Compound; Space group; Case; Functional; Remark; Result; observed
Sb2Ga3P5; R3m, rhombohedral; -; MACE-MPA-0 (machine-learned potential); without LO-TO splitting; highest optical phonon frequency at Γ 355 cm^-1; -
Cs2SnBr3I3; R3m, rhombohedral; -; HSE06@PBE; -; theoretical energy gap 1.43 eV; Cs2SnBr3I3 (cubic, Fm-3m): band gap 1.43 eV
NiAs-type MoN; -; -; RPBE; -; "density of states within about 0.2 eV of the Fermi energy 0.495 states/eV per atom; ⟨v_F⟩ 6.638 10⁵ m/s"; -
Cs2Te; P6_3/mmc, hexagonal; -; PBE+D3; -; average volume per atom 49.6 Å³ per atom; -
CoAsO3; R3c, rhombohedral; +3% (0001) biaxial strain; r2SCAN meta-GGA; -; theoretical smallest valence-to-conduction band gap at the same k-point 0.791 eV; -
NbAl2; P6_422, hexagonal; pressure: 4.5 GPa; GGA-PBE; -; average volume per atom 16.4 Å³ per atom; -
anduoite (RuAs2); -; -; PBE+SOC; -; average volume per atom 17.2 Å³ per atom; volume 16.61 Å³/atom (diffraction)
SnGeSi2O8; C2, monoclinic; -; r2SCAN meta-GGA; -; theoretical energy gap 4.15 eV; -
Sr3HfTi2O9; P4/mmm, tetragonal; -; MACE-MPA-0 (machine-learned potential); -; average volume per atom 12.9 Å³ per atom; -
CaFeO2; P4/mmm; on the lattice of CaCuO2; RPBE; -; "density of states within about 0.2 eV of the Fermi energy 0.442 states/eV per atom; ⟨v_F⟩ 3.382 10⁵ m/s; spin polarization near the Fermi level -67.66 %; maximum atom-resolved spin moment 2.784 Bohr magnetons"; -
ZrWTe8; P422, tetragonal; fixed TiWTe8 cell; GGA-PBEsol; -; density of states within about 0.2 eV of the Fermi energy 0.275 states/eV per atom; -
Si2AlMo2N5; R3m, rhombohedral; -; GGA-PBEsol; -; average volume per atom 8.7 Å³ per atom; -